## SrLaYF8 [C2, #5]
r2SCAN results
calculated density: 4.984 g cm⁻³
mean nearest-neighbor separation: 2.314 angstrom
length of lattice vector a: 7.082 angstrom
b-axis lattice constant: 10.52 angstrom
length of lattice vector c: 4.295 angstrom
angle between the a and c axes of the conventional cell: 103.1 °

## Cu2Te [P6_3/mmc, #194]
r2SCAN results
calculated density: 7.280 g cm⁻³
mean nearest-neighbor separation: 2.474 angstrom
length of lattice vector a: 4.215 angstrom
length of lattice vector c: 7.549 angstrom
mean Cu-site bond distance (CN = 8): 2.686 angstrom
experimental value: Cu2Te (phase not stated): density 7.27 g/cm³

## La5ScRh2Zn4 [I4mm]
r2SCAN results
calculated density: 6.947 g cm⁻³
mean nearest-neighbor separation: 3.068 angstrom
length of lattice vector a: 5.125 angstrom
length of lattice vector c: 21.97 angstrom
average distance between Sc and its 8 nearest neighbours: 3.017 angstrom
average distance between La and its 8 nearest neighbours: 3.179 angstrom

## MgCd3Te2S2 [Fmm2]
HSE06 results
calculated density: 4.792 g cm⁻³
mean nearest-neighbor separation: 2.599 angstrom
length of lattice vector a: 8.748 angstrom
b-axis lattice constant: 8.763 angstrom
length of lattice vector c: 12.31 angstrom
average distance between Te and its 4 nearest neighbours: 2.790 angstrom

## SiP [P6_3mc, #186]
r2SCAN+D3(BJ) results
calculated density: 2.775 g cm⁻³
length of lattice vector a: 4.038 angstrom
length of lattice vector c: 5.004 angstrom
experimental value: SiP (Cmc21): density 2.4 g/cm³ (powder)

## Ba3BN3 [P4/mmm]
r2SCAN results
calculated density: 5.225 g cm⁻³
mean nearest-neighbor separation: 2.075 angstrom
length of lattice vector a: 4.127 angstrom
length of lattice vector c: 8.673 angstrom
average distance from the Ba site to its first coordination shell: 2.834 angstrom

## Ir2TiAl4 [R-3m]
r2SCAN results
calculated density: 8.356 g cm⁻³
mean nearest-neighbor separation: 2.531 angstrom
length of lattice vector a: 4.270 angstrom
length of lattice vector c: 20.39 angstrom
mean Ti-site bond distance (CN = 14): 2.816 angstrom

## antiperovskite Mn3HgN
r2SCAN results
remark: not the ground state
calculated density: 9.410 g cm⁻³
mean nearest-neighbor separation: 2.198 angstrom
length of lattice vector a: 4.061 angstrom
mean Hg-site bond distance (CN = 12): 2.871 angstrom
experimental value: a = 4.072 Å (295 K)

## CaLaIr [P3m1, #156]
r2SCAN results
calculated density: 6.177 g cm⁻³
mean nearest-neighbor separation: 2.821 angstrom
length of lattice vector a: 4.167 angstrom
length of lattice vector c: 6.635 angstrom
mean Ca-site bond distance (CN = 3): 2.894 angstrom

## Li3YAs2 [P-3m1]
PBEsol results
calculated density: 4.236 g cm⁻³
mean nearest-neighbor separation: 2.601 angstrom
length of lattice vector a: 4.190 angstrom
length of lattice vector c: 6.694 angstrom
mean Y-site bond distance (CN = 6): 2.943 angstrom

## ordered AlAs0.5Sb0.5 [R3m, #160]
r2SCAN results
calculated density: 3.983 g cm⁻³
mean nearest-neighbor separation: 2.519 angstrom
length of lattice vector a: 4.192 angstrom
length of lattice vector c: 20.60 angstrom
mean Al-site bond distance (CN = 4): 2.572 angstrom

## Au3Cu [Pm-3m], +1% biaxial strain in the (110) plane
r2SCAN results
calculated density: 16.73 g cm⁻³
mean nearest-neighbor separation: 2.799 angstrom
minimum first-shell distance around Au: 2.799 angstrom
d_max from Au to its first coordination shell: 2.865 angstrom
lattice strain perpendicular to the (110) planes: -1.317 %